DFT results

At the optB88-vdW level, GeSSe in P21/m shows a density of states within about 0.2 eV of the Fermi level of 0.140 states/eV per atom.
At the MACE-MPA-0 (machine-learned potential) level, MgSc2C2 in P-6m2, #187 ((0001) plane strained biaxially by +1%, remaining dimensions unchanged) shows an energy relative to the unstrained cell of 2.264 meV/atom and a mean in-plane stress, positive in tension of 2.352 GPa.
According to PBE, ordered AlP0.5As0.5 in Cm, #8 ((001) biaxial strain, ε = -0.8%) has a volume of 21.9 Å³ per atom.
According to MACE-MPA-0 (machine-learned potential), RhCo in R-3m (+1.2% biaxial strain in the (11-20) plane) has a volume of 13.2 Å³ per atom.
According to LDA, Al3As2Sb in C222, #21 (remark: doubtful: it includes the strain energy of another functional's geometry) has a formation energy of -0.34 eV per atom.
According to PBEsol, Re2Pt2SnSb in R3m, #160 has a magnetic moment of 0.36 μB per atom.
At the GFN1-xTB (tight binding) level, anatase TiO2 in I41/amd shows a transverse speed of sound in a polycrystal of 3.079 km/s and an elastic Debye temperature of 475.7 K. In experiments on TiO2 (phase not stated), the Debye temperature is 758 K (approximate). In experiments on TiO2 (rutile, P42/mnm), the transverse speed of sound is 5400 m/s (average value).
According to PBE+U, Cd2V3NiO8 in P-1, #2 has a formation energy of -2.04 eV per atom.
At the PET-MAD-S 1.6 (machine-learned potential) level, C15 NbCo2 in Fd-3m, #227 ((001) biaxial strain, ε = -2%) shows a volume of 12.1 Å³ per atom. Experiment gives unstrained NbCo2 (Fd-3m) a volume of 12.95 Å³/atom (diffraction).
According to PET-MAD-S 1.6 (machine-learned potential), hexagonal cadmium sulfide has a volume of 25.4 Å³ per atom. Measurements on it find a volume of 25.12 Å³/atom (diffraction).
At the r²SCAN level, HfMo3N4 in P2/m, #10 (shear strain of +4.5% between the [001] and [010] directions) shows a density of states within about 0.2 eV of the Fermi level of 0.418 states/eV per atom, an energy relative to the unstrained cell of 15.90 meV/atom and a shear stress of 10.82 GPa.
At the SevenNet-l3i5 (machine-learned potential) level, YLu2F9 in P-3m1, #164 (uniaxial strain ε = +2% along [11-20]) shows an energy relative to the unstrained cell of 2.213 meV/atom and a uniaxial stress, positive in tension of 2.467 GPa.
According to PBE, R-niobium pentoxide (remark: doubtful: the pseudopotential, basis or grid may have caused an error) has a volume of 14.3 Å³ per atom. Measurements on it find a volume of 14.64 Å³/atom (diffraction).
According to revPBE+D3(BJ)-ATM, h-scandium nitride has a lowest optical phonon at the zone centre (negative if imaginary) of 247.8 cm⁻¹.
At the r2SCAN+D3(BJ) level, PtSSe in P3m1, #156 (ordered P3m1 structure with 25% unlike-atom pairs) shows a density of states within about 0.4 eV of the Fermi level of 0.167 states/eV per atom.
According to PBE+D3(BJ), TaMoS2Se2 in P-6m2, #187 ((0001) biaxial strain, ε = -2.4%) has a lattice constant a of 3.211 Å, a lattice constant c of 12.41 Å, a density of 7.480 g/cm³, a mean distance to the nearest neighbour of 2.481 Å, a shortest distance from Mo to its first shell of neighbours of 2.514 Å and a longest distance from Mo to its first shell of neighbours of 2.514 Å.
According to GW (G0W0 from PBE), cubic strontium chloride ((001) biaxial strain, ε = -2%) has a calculated band gap of 7.62 eV. In experiments on unstrained SrCl2 (Fm-3m), the band gap is 7.5 eV.
At the r²SCAN level, PbHgSeTe in R3m, #160 (P = 1 GPa) shows a density of states within about 0.2 eV of the Fermi level of 0.226 states/eV per atom and a mean Fermi velocity of 4.940 10⁵ m/s.
At the MACE-MPA-0 (machine-learned potential) level, Ba2FeMoSe6 in I4/m (at 1.5 GPa) shows a volume of 25.2 Å³ per atom.
According to PBE, In3N2P in Cm, #8 (shear strain of +5.4% between the [001] and [010] directions) has an energy relative to the unstrained cell of 5.482 meV/atom and a shear stress of 1.711 GPa.
According to LDA, lanthanum yttrium oxide in P-3m1, #164 has a static dielectric constant of 22.5. Measurements on LaYO3 (Pnma) find a static permittivity of 29 (film, La2O3 and Y2O3 combined 1:1).
According to PBE, LuAl3O6 in R3, #146 (uniaxial strain ε = +1.6% along [1-100]) (remark: doubtful) has a hole mass (harmonic mean over directions) of 2.396 m_e.
According to SCAN, Pt3Zn3Sn2 in Pmm2 (+2% uniaxial strain along [100]) has a density of states within about 0.2 eV of the Fermi level of 0.267 states/eV per atom.
According to PBE, an ultrathin sheet of Pb3GeSSe2Te has a lattice constant a of 4.326 Å, a lattice constant b of 8.713 Å, a mean distance to the nearest neighbour of 2.748 Å and a height between the outermost atoms of 3.149 Å.
According to GFN1-xTB (tight binding), CuBr2 in P4/mmm has an elastic constant C44 of -1.75 GPa.
According to r²SCAN, Hf5NbC6 in C2/m, #12 has a density of states within about 0.4 eV of the Fermi level of 0.164 states/eV per atom.
At the PBEsol level, a sheet of Sb2S3 (-1% biaxial strain in its plane) shows an electron affinity of 5.00 eV.
At the PBEsol level, SrAl2TiO6 in P4/mmm, #123 shows a density of 4.834 g/cm³, a mean distance to the nearest neighbour of 1.960 Å, a lattice constant a of 3.662 Å, a lattice constant c of 7.311 Å and a mean distance from the Ti site to its 12 nearest neighbours of 2.472 Å.
At the PBEsol+D3(BJ) level, ordered In0.2Ga0.2Al0.6As in R3m, #160 shows an electron effective mass of 0.05 electron masses.
According to PBEsol, Si2GeO6 in C222, #21 ((001) biaxial strain, ε = +1.5%) has a volume of 14.8 Å³ per atom.
At the r²SCAN level, nickel (nonmagnetic calculation) shows a volume of 10.4 Å³ per atom. In experiments on Ni (Fm-3m), the volume is 10.94 Å³/atom (diffraction).
According to PET-OMAD-S (machine-learned potential), TiNbMo4 in P2/m (at 1.5 GPa) has a volume of 15.5 Å³ per atom.